First-principles data

Ti2TaNbC4 (space group P2/m) by optB86b-vdW -> volume 11 Å³/atom
cubic AgTeF6 (space group Fm-3m), +0.8% biaxial strain in the (111) plane by PET-MAD-S 1.6 (machine-learned potential) -> volume 20 Å³/atom
hexagonal HfZr5N6 (space group P-6m2) by r²SCAN+SOC -> volume 12 Å³/atom
rhombohedral TaMo6 (space group R-3m), -1% biaxial strain in the (0001) plane by r²SCAN+SOC -> volume 16 Å³/atom
monoclinic Lu2Ga2SiGe3O14 (space group C2/m) by DFT (r2SCAN) -> volume 10 Å³/atom
monoclinic MgCdTeS (space group Pm) by PET-MAD-S 1.6 (machine-learned potential) -> volume 29 Å³/atom
HfPd3 (space group Pm-3m) by MACE-MPA-0 (machine-learned potential) -> volume 16 Å³/atom; vs measured: HfPd3 (P63/mmc): volume = 15.57 Å³/atom (diffraction)
monoclinic La6P4TeSe (space group C2/m) by DFT (PBEsol) (remark: doubtful: it relaxed to a cell whose proportions differ from the given one's by over 8%) -> volume 28 Å³/atom
orthorhombic NbWMoFe (space group Imm2) by hybrid DFT (HSE06) -> volume 15 Å³/atom
rhombohedral V4Si3Ge (space group R3) by hybrid DFT (HSE06) -> volume 13 Å³/atom
AgPt3Cu2Al2 (space group Fmmm) by PET-MAD-S 1.6 (machine-learned potential) -> volume 14 Å³/atom
orthorhombic ZnAgIn2Al6 (space group Amm2) by BEEF-vdW -> volume 20 Å³/atom
rhombohedral LaNiGe2 (space group R-3m) by DFT (r2SCAN) -> volume 19 Å³/atom
hexagonal NbAl5 (space group P6322) by PET-MAD-S 1.6 (machine-learned potential) -> volume 16 Å³/atom
trigonal AgAsSe (space group P-3m1) by hybrid DFT (HSE06) -> volume 26 Å³/atom
orthorhombic Rb3Li2I5 (space group Immm) by DFT (PBEsol) -> volume 37 Å³/atom
tetragonal Hg5SSe4 (space group I-4m2) by DFT (PBEsol) -> volume 28 Å³/atom
orthorhombic TiTa2B4 (space group Immm) by DFT (LDA) -> volume 10 Å³/atom
cubic Ba2AsTaO6 (space group Fm-3m) by DFT (PBEsol) -> volume 14 Å³/atom
orthorhombic ZrMoS4 (space group Pmmn), +1.2% uniaxial strain along [100] by HSE06+D3(BJ) -> volume 19 Å³/atom
ScInAl2O6 (space group P-3m1), at 12 GPa by hybrid DFT (HSE06) -> volume 10 Å³/atom
tetragonal TiAlSe (space group P4/nmm) by MACE-MPA-0 (machine-learned potential) -> volume 18 Å³/atom
cubic CoNi3Mn4 (space group Im-3m) by DFT (PBEsol) -> volume 12 Å³/atom
orthorhombic InAl5As6 (space group C222) by r²SCAN+SOC -> volume 24 Å³/atom